{"compound": "MoIr5", "space_group": "Cmmm, No. 65", "system": "pressurized to 12 GPa", "method": "AM05", "theoretical band-gap energy [eV]": 0.00}
{"compound": "K3NbO4", "space_group": "Imm2, No. 44", "method": "DFT (PBEsol)", "theoretical band-gap energy [eV]": 2.93}
{"compound": "As2GaN3", "space_group": "P3m1", "method": "HSE06 hybrid DFT", "remark": "doubtful: it relaxed to a cell whose proportions differ from the given one's by over 8%", "theoretical band-gap energy [eV]": 1.02}
{"compound": "GaB2P2Sb", "space_group": "P3m1", "method": "HSEsol", "theoretical band-gap energy [eV]": 0.82}
{"compound": "FeCuZn6", "space_group": "P4/mmm", "method": "TASK", "remark": "not the ground state", "theoretical band-gap energy [eV]": 0.00}
{"compound": "ZrTiNi6", "space_group": "Cmmm, No. 65", "method": "HISS", "theoretical band-gap energy [eV]": 0.00}
{"compound": "Ba2Cu2Cd2S5", "space_group": "C2/m, No. 12", "system": "-1% axial strain in the [001] direction", "method": "DD-RSH-CAM+SOC", "theoretical band-gap energy [eV]": 2.71, "lab value": "unstrained Ba2Cu2Cd2S5 (C2/m): band gap 2.21 eV (UV-vis diffuse reflectance)"}
{"compound": "LaCo2NiC", "space_group": "P4/mmm, No. 123", "method": "r2SCAN meta-GGA", "theoretical band-gap energy [eV]": 0.00}
{"compound": "Ba2PbSnO6", "space_group": "C2/m, No. 12", "method": "DD-PBE0", "theoretical band-gap energy [eV]": 1.47}
{"compound": "Mo2GeSi3", "space_group": "Amm2, No. 38", "method": "HSE06 hybrid DFT", "theoretical band-gap energy [eV]": 0.00}
{"compound": "TlSrFCl2", "space_group": "P21/m, No. 11", "method": "HSE06 hybrid DFT", "theoretical band-gap energy [eV]": 5.17}
{"compound": "LaIn2HgSi", "space_group": "I4mm, No. 107", "method": "HISS", "theoretical band-gap energy [eV]": 0.00}
{"compound": "KAgTe", "space_group": "P4/nmm, No. 129", "method": "DFT (PBEsol)", "theoretical band-gap energy [eV]": 0.72}
{"compound": "MoN2", "space_group": "P63/mmc, No. 194", "method": "MN12-L", "theoretical band-gap energy [eV]": 1.21}
{"compound": "Ga3AlPAs3", "space_group": "Amm2, No. 38", "method": "HSE06 hybrid DFT", "theoretical band-gap energy [eV]": 1.73}
{"compound": "Al5NAs4", "space_group": "Imm2", "system": "on the lattice of Ga5NAs4", "method": "DFT-LDA", "theoretical band-gap energy [eV]": 0.00}
{"compound": "Ir2CuAl", "space_group": "P4mm", "method": "HISS", "theoretical band-gap energy [eV]": 0.00}
{"compound": "Nb4N5", "space_group": "I4/m", "method": "r2SCAN+SOC", "theoretical band-gap energy [eV]": 0.00}
{"compound": "V2S3Te", "space_group": "P3m1, No. 156", "system": "lattice parameters set to Ge2S3Te values", "method": "HSE06 hybrid DFT", "theoretical band-gap energy [eV]": 0.00}
{"compound": "CaMgTe2", "space_group": "R-3m, No. 166", "system": "ε_biax = -3.6% in the (0001) plane", "method": "HSE06 hybrid DFT", "theoretical band-gap energy [eV]": 2.07}
{"compound": "Ti3HfC3N", "space_group": "Amm2", "method": "HSE06 hybrid DFT", "theoretical band-gap energy [eV]": 0.00}
{"compound": "stannite Ag2ZnSnS4", "method": "r2SCAN+D3(BJ)-ATM", "theoretical band-gap energy [eV]": 0.69}
{"compound": "LaSc2H3At6", "space_group": "Cm, No. 8", "system": "lattice parameters set to LaSc2F3At6 values", "method": "HSE06+D3(BJ)", "theoretical band-gap energy [eV]": 2.70}
{"compound": "RbMgBi", "space_group": "P4/nmm, No. 129", "system": "ε_biax = -2.25% in the (110) plane", "method": "DFT-LDA", "theoretical band-gap energy [eV]": 0.49}
{"compound": "CdZn2SeTe2", "space_group": "Imm2, No. 44", "method": "GLLB-SC", "theoretical band-gap energy [eV]": 1.33}
{"compound": "Sc3Al4Ge2", "space_group": "P-62m", "system": "on the lattice of Y3Al4Ge2", "method": "SCAN+rVV10", "theoretical band-gap energy [eV]": 0.00}
{"compound": "wurtzite ZnSe", "space_group": "P63mc", "system": "+1.8% shear strain between [11-20] and [1-100]", "method": "r2SCANh", "theoretical band-gap energy [eV]": 2.48, "lab value": "unstrained ZnSe (P63mc): band gap 2.87 eV (single crystal, 15 K, optical transmission)"}
{"compound": "Fr4Au4Se3S", "space_group": "Imm2, No. 44", "system": "pressurized to 1.5 GPa", "method": "HSE06 hybrid DFT", "theoretical band-gap energy [eV]": 2.49}
{"compound": "RhNiCu2", "space_group": "Fm-3m, No. 225", "system": "lattice parameters set to RhNiZn2 values", "method": "HSE06 hybrid DFT", "theoretical band-gap energy [eV]": 0.00}
{"compound": "Cu2TeI6", "space_group": "R-3, No. 148", "method": "optB88-vdW", "theoretical band-gap energy [eV]": 0.78}
{"compound": "Sr2Ga2Si2PN5", "space_group": "P1, No. 1", "system": "lattice parameters set to Sr2Al2Si2PN5 values", "method": "DSH", "theoretical band-gap energy [eV]": 4.10}
{"compound": "Ca4SbTe2Cl", "space_group": "I4/mmm, No. 139", "method": "r2SCAN meta-GGA", "theoretical band-gap energy [eV]": 1.55}